crystal, space group, case, method, remark, calculated band-gap energy [eV], experimental value
BaMg2AuAg, I4mm, "(100) facet, slab thickness = 4.5 Å", hybrid DFT (HSE06), -, 0.00, -
CrRh8, I4/mmm, "(100) facet, slab thickness = 8.0 Å", hybrid DFT (HSE06), -, 0.00, -
ordered MgZn2In1.5Ga0.5O6, Pm, -, HSE06@PBE, -, 2.42, -
Ba2CaS3, Immm, "(100) facet, slab thickness = 8.6 Å", TASK, -, 3.69, -
YAu2Ga2, I4/mmm, "(100) surface, 6.0 Å film", hybrid DFT (HSE06), -, 0.00, -
HfSSe, Cm, -, HISS+SOC, -, 1.60, -
In5NP3As, R3m, "(11-20) facet, slab thickness = 4.1 Å", DFT (r2SCAN), -, 1.95, -
Al8P5As3, Pm, -, hybrid DFT (HSE06), -, 2.02, -
Ba2P, Fd-3m, "(001) facet, slab thickness = 9.8 Å", WC, -, 0.00, -
Mo2Cr3C2, C2/m, -, DFT (r2SCAN), -, 0.00, -
CaNi4Si2, I4/mcm, "(101) facet, slab thickness = 5.1 Å", DFT-PBEsol, -, 0.00, -
FrNaS, Cmcm, -, r2SCAN+rVV10, -, 1.66, -
ZrVGe, I4/mmm, "(001) facet, slab thickness = 7.2 Å", DFT (r2SCAN), -, 0.00, -
LaRu2B2, Fddd, "(010) facet, slab thickness = 4.5 Å", HSE03, -, 0.00, -
Ti4In, -, "slab cut parallel to the (010) plane, thickness ≈ 8 Å, indexed as {001} in the underlying tetragonal cell, Tl substituted for the outermost In", HSE12, -, 0.00, -
AuCu2Zn, Pmmm, "(110) facet, slab thickness = 17.4 Å", hybrid DFT (HSE06), -, 0.00, -
Ta3Ir4Al, P4/mmm, -, DFT-PBEsol, -, 0.00, -
cotunnite-type manganous fluoride, Pnma, "(001) facet, slab thickness = 6.9 Å", PBEsol+DMFT, "not the ground state; doubtful: the cells may differ in a second way, such as a distortion that only some of them made, so their differences needn't come from the stated change", 6.34, "bulk MnF2 (rutile, P42/mnm): band gap 9.0 eV"
LaPtAuSi2, P4/nmm, "(100) facet, slab thickness = 6.5 Å", hybrid DFT (HSE06), -, 0.00, -
CuBi3O6, P2/m, -, hybrid DFT (HSE06), -, 1.44, -
La3Ni2N3P2, I4/mmm, "(100) facet, slab thickness = 5.7 Å", hybrid DFT (HSE06), -, 0.00, -
MnP-type WP, Pnma, "(110) surface, 7.0 Å film", DFT (r2SCAN), -, 0.00, "bulk WP (B31, Pnma): band gap 0 eV (a metal, no gap)"
Pt2NiAg, R-3m, -, HISS, -, 0.00, -
La2Ir2RhHg, C2/m, -, hybrid DFT (HSE06), -, 0.00, -
SnZnSe2, P63mc, -, HISS, -, 1.22, -
ordered Cd0.25Mg0.5Hg0.25S0.75Se0.25, Amm2, -, hybrid DFT (HSE06), -, 2.13, -
Ta3MnRu2, P4/mmm, "(110) facet, slab thickness = 4.3 Å", hybrid DFT (HSE06), -, 0.00, -
Sc2CuAgO4, C2/m, -, DFT (r2SCAN), -, 2.46, -
BaZrN2, P4/nmm, "(100) surface, 4.1 Å film", HLE17, -, 1.95, "bulk BaZrN2 (P4/nmm): band gap 1.97 eV (polycrystal, optical absorption edge)"
Ag2PdO2, Immm, -, hybrid DFT (HSE06), -, 1.13, -
IrRhZnAl, F-43m, "(110) facet, slab thickness = 10.5 Å", r2SCAN+SOC, -, 0.00, -
AgCrO3F, C2/m, -, HSE06+D3, -, 3.22, -